At the optB86b-vdW level, spinel zinc indate (space group #227) shows a calculated Eg (direct) of 1.361 eV.
According to PBE, AgBO2 (space group I-42d) has an electron effective mass of 0.47 mₑ.
At the PBE level, B8 Mn3 Mo3 (space group #25) shows a formation energy of -0.5 eV per atom.
According to PBE, LaBiAl2O6 (space group P42/mcm) has an average volume per atom of 11 Å³/atom.
According to LAK, K3SbS4 (space group I-43m) has a calculated bandgap energy of 2.8 eV.
According to PW91, Cu1 Pb1 Te2 (space group #123) (remark: doubtful) has a Fermi velocity averaged over the Fermi surface of 5.086 10⁵ m/s.
According to SevenNet-l3i5 (machine-learned potential), C3 Hf4 N1 (space group #166) has an average volume per atom of 12 Å³/atom.
At the SevenNet-l3i5 (machine-learned potential) level, C1 Hf1 N1 Zr1 (space group #10) (P2/m order with 25% unlike pairs) shows a Hill shear modulus of 132.9 GPa, a Young's modulus (Voigt–Reuss–Hill average) of 335.0 GPa, a Voigt-Reuss-Hill Poisson ratio ν_VRH of 0.260, a vL (polycrystal) of 6.444 km s⁻¹, a polycrystalline transverse sound velocity of 3.669 km s⁻¹ and a θD from the mean sound velocity of 524.1 K.
At the HSE06@PBE level, Cd4 S1 Se2 Te1 (space group #25) (-1.5% uniaxial strain along [100]) shows a calculated bandgap energy of 1.0 eV.
According to SevenNet-0 (machine-learned potential), Cr1 Mo2 Zr1 (space group #10) (remark: doubtful: it relaxed to a cell whose proportions differ from the given one's by over 8%) has a bulk elastic modulus of 171 GPa.
According to PW91, O6 Pb2 Sn1 Ti1 (space group #99) (remark: doubtful: it includes the strain energy of another functional's geometry) has an energy relative to the P4/mmm phase of -29.75 meV per atom.
According to PBEsol, As4 Ga1 In4 P1 (space group #107) (-4.5% uniaxial strain along [100]) has an average volume per atom of 22 Å³/atom.
According to PBEsol, Ge4 Pb1 Se3 Te2 (space group #160) has an average volume per atom of 25 Å³/atom.
According to rigid-ion Morse (force field), tetragonal barium titanate (+1.2% uniaxial strain along [110]) has an average volume per atom of 13 Å³/atom. Measurements on unstrained BaTiO3 (P4mm) find a volume of 12.85 Å³/atom (diffraction).
According to PBEsol, Ge4 Ta2 Ti1 V1 (space group #10) has a magnetic moment per atom of 0.1 μ_B/atom.
At the r2SCAN level, As2 F1 Mg2 Mo1 (space group #187) shows a near-Fermi-level density of states (DOS, window half-width ≈ 0.2 eV) of 0.283 states/eV per atom.
At the PBE level, La2FeScO6 (space group R-3) (+3% uniaxial strain along [0001]) (remark: doubtful: the cells may be in different spin or electronic states, so their differences needn't come from the stated change) shows an average volume per atom of 13 Å³/atom.
At the PBE level, Co1 Mo3 (space group #123) shows a density ρ of 9.840 g/cm^3, a mean nearest-neighbour (NN) spacing of 2.670 Å, a cell length a of 4.288 Å, a c of 3.182 Å and an average of the 8 shortest interatomic distances from the Mo site of 2.670 Å.
According to PET-OMAD-S+D3(BJ) (machine-learned potential), brucite-type H₂CdO₂ (-0.8% biaxial strain in the (0001) plane) has a min. optical phonon freq. at Γ (imag. as negative) of 244.8 1/cm.
At the vdW-DF-cx level, Nb2IrNiSi2 (space group R-3m) shows a near-Fermi-level density of states (DOS, window half-width ≈ 0.2 eV) of 0.434 states/eV per atom.
According to MACE-MPA-0 (machine-learned potential), B2 TiCu (on the lattice of TiRu) has a bulk elastic modulus of 115 GPa.
According to AM05, Co1 Ni1 Si2 (space group #25) has a near-Fermi-level density of states (DOS, window half-width ≈ 0.2 eV) of 0.424 states/eV per atom, a Fermi velocity averaged over the Fermi surface of 3.552 10⁵ m/s, a spin polarization near the Fermi level of -23.28 % and a maximum local spin moment of 0.302 μ_B.
According to PBE+D3(BJ), S5 Ta2 Te3 W2 (space group #8) (remark: doubtful) has a near-Fermi-level density of states (DOS, window half-width ≈ 0.4 eV) of 0.442 states/eV per atom.
According to rigid-ion Morse (force field), Ba1 O6 Sc2 Ti1 (space group #155) (at 5 GPa) has an average volume per atom of 13 Å³/atom.